Within r2SCAN+rVV10, C18H20N2O4S2 [P-1] is found to have a gap slope with pressure of -136 meV/GPa, a calculated gap slope with log volume of 1.74 eV, a calculated least direct gap slope with log volume of 1.19 eV and a hydrostatic bulk modulus of 12.8 GPa.
tetragonal SrCu2B2O6 [I-42m] was studied in r²SCAN, where its gap slope with pressure equals 9.1 meV/GPa, its calculated gap slope with log volume equals -0.56 eV, its calculated least direct gap slope with log volume equals -0.56 eV, its log moment slope with log volume equals 0.03 and its hydrostatic bulk modulus equals 60.9 GPa.
beta-In2S3 was studied in r²SCAN, where its gap slope with pressure equals 84.4 meV/GPa, its calculated gap slope with log volume equals -4.82 eV and its hydrostatic bulk modulus equals 57.1 GPa. Experiment gives In2S3 (I41/amd) a bulk modulus of 57 GPa (powder, 300 K, synchrotron X-ray diffraction in a diamond anvil cell). Experiment gives In2S3 (spinel, Fd-3m) a pressure slope of the gap of 76 meV/GPa (298 K, indirect gap, optical absorption).
Tl2MoO4 [C2] was studied in r²SCAN, where its gap slope with pressure equals -172 meV/GPa, its calculated gap slope with log volume equals 3.87 eV, its calculated least direct gap slope with log volume equals 3.84 eV and its hydrostatic bulk modulus equals 22.5 GPa.
monoclinic LiLaC2O6 [C2/c] was studied in r²SCAN, where its gap slope with pressure equals 65.7 meV/GPa, its calculated gap slope with log volume equals -6.15 eV, its calculated least direct gap slope with log volume equals -6.22 eV and its hydrostatic bulk modulus equals 93.5 GPa.
SrAgCuSe2 [C2/m] was studied in r²SCAN, where its gap slope with pressure equals 41.9 meV/GPa, its calculated gap slope with log volume equals -1.91 eV, its calculated least direct gap slope with log volume equals -1.91 eV and its hydrostatic bulk modulus equals 45.5 GPa.
Na2[B(OH)4]Cl [P4/nmm] was studied in r²SCAN, where its gap slope with pressure equals 116 meV/GPa, its calculated gap slope with log volume equals -4.30 eV, its calculated least direct gap slope with log volume equals -4.30 eV and its hydrostatic bulk modulus equals 37.1 GPa.
C10H24Cl4CuN4S2 [P-1] was studied in r2SCAN+rVV10, where its gap slope with pressure equals -7.3 meV/GPa, its calculated gap slope with log volume equals 0.10 eV, its calculated least direct gap slope with log volume equals 0.12 eV and its hydrostatic bulk modulus equals 13.9 GPa.
KFeAlH6 [P312] was studied in r²SCAN, where its gap slope with pressure equals 15.2 meV/GPa, its calculated gap slope with log volume equals -0.69 eV, its calculated least direct gap slope with log volume equals -0.77 eV and its hydrostatic bulk modulus equals 45.2 GPa.
Within r2SCAN+rVV10, orthorhombic CaIn2Se4 (calcium indium selenide) [Cccm] is found to have a gap slope with pressure of -54.1 meV/GPa, a calculated gap slope with log volume of 1.95 eV, a calculated least direct gap slope with log volume of -1.02 eV and a hydrostatic bulk modulus of 36.1 GPa.
Within r²SCAN, trigonal MgBa3Ge2O8 [P-3m1] is found to have a gap slope with pressure of 67.8 meV/GPa, a calculated gap slope with log volume of -6.37 eV and a hydrostatic bulk modulus of 94.0 GPa.
Within r2SCAN+U, monoclinic CoMgP2O7 [C2] is found to have a gap slope with pressure of -2.4 meV/GPa, a calculated gap slope with log volume of 0.32 eV, a calculated least direct gap slope with log volume of 0.19 eV, a log moment slope with log volume of 0.00 and a hydrostatic bulk modulus of 131 GPa.